formula, space group, system, method, remark, result, lab value
MnTiF6 (manganese hexafluorotitanate), "Fm-3m, cubic", (111) in-plane biaxial strain of -0.5%, PBEsol+SOC, -, maximum spin magnetic moment on a single atom 4.515 Bohr magnetons; maximum absolute m_orb over all atomic sites 0.001 Bohr magnetons, -
YUO4, "P4/mmm, tetragonal", (001) in-plane biaxial strain of +2.4%, PBEsol+U+SOC, -, maximum spin magnetic moment on a single atom 0.922 Bohr magnetons; maximum absolute m_orb over all atomic sites 1.482 Bohr magnetons, -
BaCr2O5, "Pmmn, orthorhombic", +3% strain applied along the [001] axis, r²SCAN, doubtful: the result may have an error that comes from the set-up or the analysis, maximum spin magnetic moment on a single atom 1.599 Bohr magnetons, -
Gd2Pt4Hg2As3, "I41/amd, tetragonal", -, PBE+U, -, maximum spin magnetic moment on a single atom 6.900 Bohr magnetons, -
calcite-type manganese carbonate, -, -, mBJ, -, maximum spin magnetic moment on a single atom 4.600 Bohr magnetons, "ordered moment 5 μB (calcite, for Mn)"
Cr2P2O7 (chromium(II) diphosphate), "C2/m, monoclinic", -, PBEsol, -, maximum spin magnetic moment on a single atom 3.632 Bohr magnetons, -
HfTiBr6, "P-31m, trigonal", -, rev-vdW-DF2, "doubtful: the k-mesh, or the interpolation on it, may be too coarse", maximum spin magnetic moment on a single atom 0.510 Bohr magnetons, -
tetragonal strontium nickel tungstate, -, -, LDA, -, maximum spin magnetic moment on a single atom 1.538 Bohr magnetons, "ordered moment 1.9 μB (for Ni, give or take 0.2, at 1.5 K, by neutron diffraction, on a powder)"
CrHfF6, "I4/mmm, tetragonal", -, LDA, -, maximum spin magnetic moment on a single atom 3.434 Bohr magnetons; MAE (positive for easy axis) 0.158 meV/atom; K_u 1.555 MJ/m³; orbital moment of the most magnetic element -0.079 Bohr magnetons, -
wolframite-type nickel molybdate, "P2/c, monoclinic", +1.6% strain applied along the [010] axis, PBEsol, -, maximum spin magnetic moment on a single atom 1.463 Bohr magnetons; E_strain 1.303 meV/atom; applied uniaxial stress (σ > 0 for tension) 2.697 GPa, "unstrained NiMoO4 (C2/m): ordered moment 1.45 μB (for Ni, 1.5 K, neutron powder diffraction)"
FeB, Pnma, spins up-down-up-down, PBEsol+SOC, -, maximum spin magnetic moment on a single atom 0.969 Bohr magnetons; maximum absolute m_orb over all atomic sites 0.026 Bohr magnetons; ΔE vs. the FM-start solution 59.21 meV per Fe atom, "FeB (Pnma): ordered moment 1.1 μB (for Fe, 4 K, magnetisation)"
NpO2F2 (neptunyl fluoride), "R-3m, rhombohedral", -, HSE06+D3(BJ), -, maximum spin magnetic moment on a single atom 0.763 Bohr magnetons, -
RbFeI3, P63/mmc, spins up-down-up-down, HSE06, -, maximum spin magnetic moment on a single atom 3.553 Bohr magnetons, -
YCuF6, "R-3, rhombohedral", -, DD-RSH-CAM, -, maximum spin magnetic moment on a single atom 1.524 Bohr magnetons, -
Ba2FePtN, "P4/mmm, tetragonal", at 4 GPa, PBEsol, "doubtful: differences from other cells or methods may come from unequal k-meshes, smearings or other settings", maximum spin magnetic moment on a single atom 1.980 Bohr magnetons, -
C10H2CuF12O4, "P-1, triclinic", at 1 GPa, r2SCAN+D3(BJ), -, maximum spin magnetic moment on a single atom 0.661 Bohr magnetons, -
AgFe2SbTe4, "Aem2, orthorhombic", (001) in-plane biaxial strain of -1.2%, HSE06, -, maximum spin magnetic moment on a single atom 3.335 Bohr magnetons, -
NiSeO4 (nickel selenate), "Cmcm, orthorhombic", -, HISS, not the ground state, maximum spin magnetic moment on a single atom 1.795 Bohr magnetons, -
Li4NiN2, "Immm, orthorhombic", -, r2SCAN+rVV10, not the ground state, maximum spin magnetic moment on a single atom 1.172 Bohr magnetons, -
Li2CoCrO4, "C2/m, monoclinic", +1% strain applied along the [001] axis, PBEsol, -, maximum spin magnetic moment on a single atom 2.590 Bohr magnetons; E_strain 0.614 meV/atom; applied uniaxial stress (σ > 0 for tension) 2.682 GPa, -
ErTi2Ga4, "I4/mmm, tetragonal", (001) in-plane biaxial strain of +0.5%, PBEsol, -, maximum spin magnetic moment on a single atom 2.540 Bohr magnetons, -
PbMnWO6, P312, -, WC, -, maximum spin magnetic moment on a single atom 2.666 Bohr magnetons, -
Cs2InCrI6, "Fm-3m, cubic", -, r²SCAN, not the ground state, maximum spin magnetic moment on a single atom 3.269 Bohr magnetons, -
HfMo2TiO8, "P2/m, monoclinic", -, HSE06, -, maximum spin magnetic moment on a single atom 1.700 Bohr magnetons, -
RbRuO3, "P21/c, monoclinic", cell parameters taken from KRuO3, r2SCAN0, doubtful, maximum spin magnetic moment on a single atom 0.672 Bohr magnetons, -
Ru6CoNi3, "P4mm, tetragonal", (001) in-plane biaxial strain of -3.6%, r²SCAN, doubtful, maximum spin magnetic moment on a single atom 1.585 Bohr magnetons, -
Cu2MoBr6, "R-3, rhombohedral", -, HSE06, -, maximum spin magnetic moment on a single atom 1.843 Bohr magnetons, -
HfCrRuAl, "F-43m, cubic", -, HSE06, -, maximum spin magnetic moment on a single atom 3.384 Bohr magnetons, -
AgCr4MnSe8, F-43m, -1.6% biaxial strain in the (001) plane, HSE06, -, maximum spin magnetic moment on a single atom 4.351 Bohr magnetons, -
SrMnF6, "P312, trigonal", -, vdW-DF-cx, -, maximum spin magnetic moment on a single atom 2.654 Bohr magnetons, -
Ca2RuBiO6, C2/m, -, HSE12, -, maximum spin magnetic moment on a single atom 2.246 Bohr magnetons, -
V2Sn3S6Se4, "P3m1, trigonal", -, HSE06, -, maximum spin magnetic moment on a single atom 1.361 Bohr magnetons, -